DFT results

Ni4Pd (C2/m) by PBE → density of states within about 0.4 eV of the Fermi energy 1.530 states/eV per atom, spin polarisation of the electronic states near the Fermi level -66.33 %, largest local spin magnetic moment μ_spin 0.749 μB
1T-HfSe2, substitutional Cl impurity at the Se site, 1/18 substitution by LDA (remark: doubtful) → substitution energy -1.04 eV
SSeSn (Imma) by PET-OMat-S (machine-learned potential) → cell volume per atom 26.0 Å3/atom
zinc-blende SiGe (F-43m) by PET-MAD-S 1.6 (machine-learned potential) → cell volume per atom 21.4 Å3/atom
HfO8Ti2Zr (Pm) by PBE → energy of mixing ΔE_mix (reference states: ZrTi3O8 and ZrHf3O8, both in space group Pm) 5.494 meV atom⁻¹
tetradymite-type Bi2Se2Te, two-dimensional (2D) nanosheet, 1L by PBE0@PBE → calculated Eg 2.30 eV; vs lab value: bulk Bi2Se2Te (alloy, R-3m): band gap = 0.25 eV (ARPES at 10-80 K)
CGePbTe (P3m1), two-dimensional (2D) nanosheet, number of layers: 2 by rev-vdW-DF2 → cleavage energy 0.52 J/m^2
BeTi3 (Immm) by PBE → ρ 4.195 g/cm³, nearest-neighbor distance averaged over all atoms 2.535 angstrom, unit-cell parameter a 2.977 angstrom, length of lattice vector b 4.413 angstrom, c 9.196 angstrom, mean Be–neighbor distance (12 nearest neighbors) 2.783 angstrom
Cu2GeO4 (Fddd), substitutional Sb impurity at the Cu site, 1/8 substitution by PBE+D3(BJ)+U (remark: doubtful: the moment doesn't fit the electron count, so bands are partly filled on this k-mesh) → net spin magnetic moment per cell 0.571 μB, largest local spin magnetic moment μ_spin 0.676 μB
C3Ge3Si2(11-20) slab (P3m1), t_film = 4.9 Å by PBE → density of states within about 0.2 eV of the Fermi energy 0.256 states/eV per atom
Ag4AlGa3Se4Te4 (C2) by PBEsol → electron band mass 0.05 m₀
Cs2GeI6Pb (P4/m) by revPBE+D3(BJ) → direction-averaged hole mass mh (harmonic mean) 0.154 m₀
PtNi3 (P4/mmm), (110) surface, 5.6 Å film by PET-OMat-S (machine-learned potential) → surface formation energy 2.21 J/m^2
fluorite-type CoSi2(111) slab, t_film = 12.3 Å by PBEsol → WF 5.05 eV; vs lab value: CoSi2 (Fm-3m): work function = 4.77 eV (photoemission in ultrahigh vacuum)
tetragonal BiLaOS2, two-dimensional (2D) nanosheet, 1L by PBE+D3(BJ) → formation energy -1.82 eV per atom
InN3ScY (Imm2), substitutional Al impurity at the In site, 1/5 substitution by PBE → substitution energy -1.98 eV